Computed values

| formula | space group | method | result | experiment |
|---|---|---|---|---|
| β-TeO2 | Pbca | hybrid DFT (HSE06) | net spin moment 0.00 Bohr magnetons per atom | - |
| Ti2Ca3O7 | Cmc21 | hybrid DFT (HSE06) | computed band gap 4.06 eV | band gap 3.94 eV (single crystal, 300 K, optical absorption) |